In the lab, MgCO3 (R-3c) shows a cohesive energy of 2707.7 kJ/mol, or 5.6127 eV per atom (298.15 K, atomisation enthalpy at 298 K). r2SCAN meta-GGA gives magnesite (MgCO3) (R-3c) a binding energy per atom relative to free atoms of 5.76 eV atom⁻¹.
In the lab, AlScO3 (Pnma) shows a bulk modulus of 218 GPa (GdFeO3-type perovskite, isothermal, from high-pressure compression). vdW-DF3-opt2 predicts that AlScO3 perovskite (Pnma) has a bulk modulus B_0 of 217 GPa.
Experimentally, SrMoO4 (I41/a) has a volume of 14.64 Å³/atom (298 K, diffraction). SCAN gives scheelite-type SrMoO4 (I41/a) a V/N of 14.4 Å³/atom.
As measured, FeS2 (Pa-3) has a shear modulus of 132.5 GPa (pyrite), a Young's modulus of 286.8 GPa (pyrite, 298 K, average value), a Poisson's ratio of 0.16 (pyrite), a C11 of 361 GPa (cubic, single crystal) and a C12 of 31 GPa (single crystal, 300 K). vdW-DF3-opt2 predicts that pyrite FeS2 (Pa-3) has an isotropic modulus of rigidity of 142 GPa, an isotropic Young's modulus of 332 GPa, an isotropic Poisson's ratio of 0.167, a c11 of 420 GPa, a c12 of 38.8 GPa and a c13 of 38.8 GPa.
As measured, WAg2O4 (phase not stated) has a formation enthalpy of -965.71 kJ/mol. RPBE predicts that γ-WAg2O4 (Fd-3m) has an E_form of -1.18 eV atom⁻¹.
vdW-DF-cx predicts that CsMnBr3 (P63/mmc) has an isotropic modulus of rigidity of 8.33 GPa, an isotropic Young's modulus of 21.3 GPa, an isotropic Poisson's ratio of 0.278, a c11 of 30.4 GPa, a c12 of 9.5 GPa and a c13 of 5.8 GPa.
Measurements on As4S3 (Pnma) find a = 9.12, b = 7.99, c = 10.1 Å (diffraction, on the paper's own axes). HSEsol gives dimorphite (As4S3) (Pnma) an a of 9.130 Å, a b of 8.045 Å and a lattice parameter c of 10.369 Å.
Experimentally, Cu2ZnSnSe4 (I-4) has a formation enthalpy of -392 kJ/mol (calorimetry of direct synthesis from the elements). rVV10 predicts that Cu2ZnSnSe4 (I-42m) has an E_form of -0.36 eV atom⁻¹.